Simulation summary

DFT (PBEsol) gives KAsF$_{4}$ (C2, No. 5) a formation energy of -2.41 eV/atom. HISS predicts that CeCuAl3 (Fmm2) has an electronic density of states near the Fermi level (within about 0.4 eV) of 0.224 states/eV per atom, a DOS spin polarization near E$_{F}$ of -1.45 % and a max. atomic spin moment m$_{s}$ of 0.997 Bohr magnetons. As measured, CeCuAl3 (I4mm) has an ordered moment of 0.28 μB (for Ce, the largest in an amplitude-modulated structure, below 2.7 K, by neutron diffraction, on a single crystal). DFT (PBEsol) gives AlScCu$_{2}$O$_{4}$ (R-3m, No. 166) (superlattice period 2 + 2) a lattice thermal conductivity (κ$_{xx}$ + κ$_{yy}$ + κ$_{zz}$)/3 at 300 K of 10.88 W/mK, a κ$_{ph}$(300 K) perpendicular to the c axis of 10.14 W/mK, a lattice thermal conductivity κ$_{L}$ along c at 300 K of 12.36 W/mK and an average lattice thermal conductivity of the isotopically pure crystal at 300 K of 10.96 W/mK. hybrid DFT (HSE06) gives TaTi$_{2}$C$_{2}$ (C2/c, No. 15) a volume of 12.3 Å³ per atom. HSE06+BSE predicts that orthorhombic MgGeN2 (Pna21) has a refractive index at λ = 589 nm from the Bethe–Salpeter equation of 2.320. PET-OMat-S (machine-learned potential) predicts that BaRh2Sb2 (I4/mmm) has a formation energy of -0.67 eV/atom. DFT (PBEsol) gives GaRuMg (I4mm, No. 107) a formation energy of -0.22 eV/atom. OFR2 gives MgSr$_{2}$Ba (P4/mmm, No. 123) a volume of 47.3 Å³ per atom. hybrid DFT (HSE06) predicts that FeAgS$_{2}$ (I-4, No. 82) has a net magnetization of 0.00 μB/atom. DFT (r2SCAN) gives TaAuF$_{6}$ (P4$_{2}$/mcm, No. 132) (remark: without LO-TO splitting) a highest phonon wavenumber at q = 0 (without LO–TO splitting) of 688 cm-1. MACE-MPA-0 (machine-learned potential) predicts that Al$_{3}$NiCoRu (P4mm, No. 99) (+2% equibiaxial strain in (110), other strain components zero) has a strain-induced change in total energy of 12.27 meV per atom and a mean in-plane normal stress in the tension-positive convention of 7.423 GPa. DFT (PBEsol) predicts that Ba3FeBi2O9 (P-3m1) (at 3 GPa) has a net magnetization of 0.23 μB/atom. DFT-LDA predicts that Al$_{2}$In$_{2}$La (I4/mmm, No. 139) (remark: doubtful: it includes the strain energy of another functional's geometry) has a formation energy of -0.28 eV/atom. DFT (r2SCAN) predicts that Nb$_{2}$PbO$_{6}$ (C2/m, No. 12) (-3% biaxial strain parallel to (001)) has a volume of 14.4 Å³ per atom. Experiment gives unstrained Nb2PbO6 (R3m) a volume of 13.62 Å³/atom (diffraction). DFT-LDA predicts that CuGaSeS (Cc) has a polycrystalline longitudinal sound velocity of 4.992 km s⁻¹, a S-wave velocity of the polycrystalline material of 2.527 km s⁻¹ and a Debye characteristic temperature from elastic data of 313.2 K. DFT (PBEsol) predicts that HgZn$_{2}$PbS$_{4}$ (I-42m, No. 121) has a m$_{e}$* of 0.80 m₀. GW (G₀W₀@PBE) gives Zn$_{6}$S$_{5}$Te (Cm, No. 8) a calculated direct gap E$_{g}$,dir of 1.947 eV. DFT (r2SCAN) predicts that β-Ga$_{2}$O$_{3}$ (uniaxially strained by -2.4% along [100]) has a strain-induced change in total energy of 3.153 meV per atom and a stress along the uniaxial loading direction (positive for tension) of -3.733 GPa. PBEsol+SOC predicts that HgRuZr$_{2}$ (P4/mmm, No. 123) has an electronic density of states near the Fermi level (within about 0.2 eV) of 0.714 states/eV per atom. r2SCAN+D3(BJ) gives CaN$_{2}$Cl$_{2}$ (C2/m, No. 12) a formation energy of -1.68 eV/atom. DFT-LDA gives SnSe$_{2}$O$_{6}$ (P2$_{1}$/c, No. 14) (+1.2% biaxial strain parallel to (100)) a calculated bandgap of 3.41 eV. DFT (PBEsol) gives Cu$_{3}$Cr (Pm-3m, No. 221) (remark: not the ground state) a bulk elastic modulus of 144 GPa. hybrid DFT (HSE06) predicts that Ba$_{4}$TeSI$_{2}$ (P2/m, No. 10) (remark: without LO-TO splitting) has a highest phonon wavenumber at q = 0 (without LO–TO splitting) of 188 cm-1. hybrid DFT (HSE06) gives InScYMg (F-43m, No. 216) a calculated bandgap of 0.00 eV.